{"formula": "monoclinic N2NaNb", "sg": "Cm", "xc": "r²SCAN", "atomic volume [Å³/atom]": 12.1}
{"formula": "tetragonal BaBr2Cl4", "sg": "I4/mmm", "xc": "r²SCAN", "atomic volume [Å³/atom]": 35.2}
{"formula": "LiAuGa2", "sg": "Fm-3m", "xc": "r²SCAN", "atomic volume [Å³/atom]": 15.7}
{"formula": "Zn2(CN2)Cl2", "sg": "C2/m", "xc": "r2SCAN+D4", "atomic volume [Å³/atom]": 17.5}
{"formula": "monoclinic MoO7TeZn2", "sg": "P21", "xc": "r²SCAN", "atomic volume [Å³/atom]": 14.2, "experiment": "volume = 14.14 Å³/atom (293 K, diffraction)"}
{"formula": "orthorhombic BePtSi", "sg": "C2221", "xc": "r²SCAN", "atomic volume [Å³/atom]": 13.4}
{"formula": "ThMgNi2Bi2", "sg": "P-4m2", "xc": "r2SCAN+rVV10", "atomic volume [Å³/atom]": 22.6}
{"formula": "scheelite-type CaCrO4", "xc": "r²SCAN", "atomic volume [Å³/atom]": 12.3, "experiment": "CaCrO4 (I41/amd): volume = 13.89 Å³/atom (diffraction)"}
{"formula": "Li9MgB9", "sg": "P-6m2", "xc": "r²SCAN", "atomic volume [Å³/atom]": 10.4}
{"formula": "rhombohedral CCdN2", "sg": "R-3m", "xc": "r²SCAN", "atomic volume [Å³/atom]": 13.2, "experiment": "volume = 13.10 Å³/atom (diffraction)"}
{"formula": "monoclinic C4CuN3", "sg": "Cc", "xc": "r²SCAN", "atomic volume [Å³/atom]": 20.7}
{"formula": "cubic PTa", "sg": "Fm-3m", "xc": "r²SCAN", "atomic volume [Å³/atom]": 16.0}
{"formula": "cubic LiPdSb", "sg": "F-43m", "xc": "r2SCAN+rVV10", "atomic volume [Å³/atom]": 19.1}
{"formula": "trigonal Cu2SSe", "sg": "P3m1", "xc": "r²SCAN", "atomic volume [Å³/atom]": 19.4}
{"formula": "RbBeB3N4", "sg": "Pmm2", "xc": "r²SCAN", "atomic volume [Å³/atom]": 14.3}
{"formula": "AgBaTeF", "sg": "P4/nmm", "xc": "r2SCAN+rVV10", "atomic volume [Å³/atom]": 24.5}
{"formula": "KZnScTe3", "sg": "Amm2", "xc": "r²SCAN", "atomic volume [Å³/atom]": 32.4}
{"formula": "orthorhombic BiCa2O6V", "sg": "Cmc21", "xc": "r²SCAN", "atomic volume [Å³/atom]": 14.7}
{"formula": "alpha-O3Sb2", "xc": "r2SCAN+rVV10", "atomic volume [Å³/atom]": 17.1, "experiment": "volume = 17.34 Å³/atom (diffraction)"}
{"formula": "monoclinic BiLaNb2O8", "sg": "P2", "xc": "r²SCAN", "atomic volume [Å³/atom]": 13.5}
{"formula": "PdP4S5", "sg": "P42/mnm", "xc": "r2SCAN+rVV10", "atomic volume [Å³/atom]": 24.7}
{"formula": "tetragonal C4O5Ti", "sg": "P4", "xc": "r2SCAN+rVV10", "atomic volume [Å³/atom]": 12.6}
{"formula": "monoclinic Cl6ScTl3", "sg": "P21/c", "xc": "r²SCAN", "atomic volume [Å³/atom]": 30.3}
{"formula": "Hf2Ti3Ta", "sg": "P-6m2", "xc": "r²SCAN", "atomic volume [Å³/atom]": 19.1}
{"formula": "trigonal F6PtRb2", "sg": "P-3m1", "xc": "r²SCAN", "atomic volume [Å³/atom]": 16.2}
{"formula": "trigonal As2Cl3PSi3", "sg": "P31m", "xc": "r2SCAN+rVV10", "atomic volume [Å³/atom]": 23.9}
{"formula": "trigonal CaMn2N2", "sg": "P-3m1", "xc": "r²SCAN", "atomic volume [Å³/atom]": 12.6}
{"formula": "SrMn2Bi2", "sg": "P-3m1", "xc": "r²SCAN", "atomic volume [Å³/atom]": 30.1}
{"formula": "monoclinic F2GeO", "sg": "C2/c", "xc": "rev-vdW-DF2", "atomic volume [Å³/atom]": 10.8}
{"formula": "cubic IrPRe", "sg": "F-43m", "xc": "GGA-PBEsol", "atomic volume [Å³/atom]": 14.4}
{"formula": "hexagonal CLi2N2", "sg": "P63/mmc", "xc": "r²SCAN", "atomic volume [Å³/atom]": 10.6, "experiment": "CLi2N2 (I4/mmm): volume = 11.78 Å³/atom (diffraction)"}
{"formula": "orthorhombic Ba3F2Si3", "sg": "Cmcm", "xc": "r²SCAN", "atomic volume [Å³/atom]": 26.3}